DFT results

Crystal & Space group & Case & experimental value & Method & Calculated bandgap energy [eV] \\
\hline
CoAgAl2 & Cmme & - & - & HSE & 0.00 \\
AgAlS2(11-20) & R-3m & 12.3 Å film & bulk AgAlS2 (I-42d): band gap 3.13 eV (single crystal, room-temperature gap) & HSEsol & 2.61 \\
SiS & C2/m & - & - & r²SCAN & 0.30 \\
Sn2GeSi4C3 & Cm & - & - & r²SCAN & 0.00 \\
Sc3Pd7(100) & C2/m & 14.1 Å film & - & HSE & 0.00 \\
In2AlN2As(100) & Imm2 & 7.3 Å film & - & HSE & 1.61 \\
CsCl2(010) & C2/m & 11.8 Å film & - & HSE03 & 2.44 \\
SrNi2P2 & I4/mmm & - & SrNi2P2 (phase not stated): band gap 0 eV (a metal, no gap) & PBEsol+DMFT & 0.00 \\
Ti2InN(10-10) & P63/mmc & 13.2 Å film & bulk Ti2InN (Cr2AlC type, P63/mmc): band gap 0 eV (a metal, no gap) & HISS & 0.00 \\
TaNb2Mo3(010) & Amm2 & 6.4 Å film & - & HSEsol & 0.00 \\
VMo2 & I4/mmm & (001) surface, 9.2 Å film & - & rev-vdW-DF2 & 0.00 \\
AuInSb & F-43m & - & - & WC & 0.00 \\
MgYNi2Si2(10-10) & P-3m1 & 7.0 Å film & - & r²SCAN & 0.00 \\
Au2SnBi2 & P21/m & (010) surface, 6.5 Å film & - & r²SCAN & 0.00 \\
MgNbPt2 & P4/mmm & - & - & r2SCAN+SOC & 0.00 \\
LaCu3P2 & C2/m & - & - & HSE & 0.00 \\
Ba2CaS3(100) & Immm & 6.4 Å film & - & GGA-PBEsol & 1.17 \\
Ti3MoN2(100) & C2/m & 12.7 Å film & - & HISS & 0.00 \\
TiFe3Al2 & P4/mmm & - & - & HISS & 0.00 \\
μ-Ta6Co7(10-11) & - & 12.3 Å film & - & GGA-PBEsol & 0.00 \\
La2OS2(010) & Cmc21 & 7.6 Å film & - & HSE & 3.02 \\
rock-salt YN & - & - & band gap 1.5 eV & TPSSh & 0.79 \\
Nb2Cu3Al & P63/mmc & (10-10) surface, 8.5 Å film & - & GGA-PBEsol & 0.00 \\
MgNi2P2 & I4/mmm & (100) surface, 9.6 Å film & - & HSE & 0.00 \\